When S10SnZr4 [C2/m] is calculated with revPBE0, the calculated E_g^dir is 2.504 eV. We ran SCAN+rVV10 on Al2FeRh [P4/mmm] and found that its average DOS within approximately ±0.2 eV of the Fermi level is 0.225 states/eV per atom, its ⟨v_F⟩ is 6.053 10⁵ m/s, its DOS spin polarization near E_F is 36.57 % and its largest on-site spin moment is 1.342 Bohr magnetons. When Se4SiZr [I4_1/a] is calculated with PBEsol, the E_f is -0.7 eV per atom. When zircon-type O4ScV [I4_1/amd] is calculated with r²SCAN, the cell volume per atom is 12 A^3/atom. When it is measured, the volume is 11.72 Å³/atom (diffraction). When C30H36Br2N2O4 [P-1] (pressure: 1 GPa) is calculated with vdW-DF2, the calculated energy band gap is 1.5 eV. When ZrIr6Al [P4/mmm] (-2% uniaxial strain along [001]) is calculated with r²SCAN+SOC, the average DOS within approximately ±0.2 eV of the Fermi level is 0.745 states/eV per atom, the E(ε) − E(0) is 4.409 meV atom⁻¹ and the stress along the uniaxial loading direction (positive for tension) is -4.810 GPa. When HgMn4S4Te [Cm] is calculated with r²SCAN, the theoretical density is 4.566 g/cm3, the average distance from each atom to its closest neighbor is 2.486 Å, the unit-cell parameter a is 13.64 Å, the length of lattice vector b is 4.156 Å, the cell length c is 10.07 Å and the lattice parameter β (conventional cell) is 120.5 deg. When Ta7W [C2/m] is calculated with EAM (force field), the cell volume per atom is 18 A^3/atom. We ran PBEsol+DMFT on PtS6V2 [C2/m] (pressure: 3 GPa) and found that its maximum long-time d-shell magnetic moment in the paramagnetic phase is 0.035 Bohr magnetons, its largest equal-time local magnetic moment of any d shell is 1.749 Bohr magnetons and its ratio of the quasiparticle effective mass to the band mass is 1.060. When O2TeY2 [I4/mmm] (biaxially strained by +2% in the (110) plane) is calculated with EV93 (remark: doubtful), the electron effective mass is 1.63 mₑ. We ran PBEsol on Sn5STe4 [R3m] (+1% biaxial strain in the (11-20) plane) and found that its cell volume per atom is 30 A^3/atom. When ordered ZnS0.25Se0.75 [Pc] is calculated with HSE06, the theoretical density is 4.933 g/cm3, the average distance from each atom to its closest neighbor is 2.409 Å, the unit-cell parameter a is 6.523 Å, the length of lattice vector b is 7.954 Å, the cell length c is 6.884 Å and the lattice parameter β (conventional cell) is 90.01 deg. We ran HSE06 on Ag2MgTi4Zn [R-3m] and found that its calculated energy band gap is 0.0 eV. We ran vdW-DF-C09 on Ag2CdGeSe2Te2 [P1] (remark: doubtful: it includes the strain energy of another functional's geometry) and found that its E_f is 0.0 eV per atom. We ran r²SCAN on KPrS2 [R-3m] (+0.8% biaxial strain in the (0001) plane) and found that its DOS spin polarization near E_F is 100 % and its largest on-site spin moment is 1.897 Bohr magnetons. When BaCdGa2Zn [I-4m2] is calculated with r²SCAN, the cell volume per atom is 24 A^3/atom.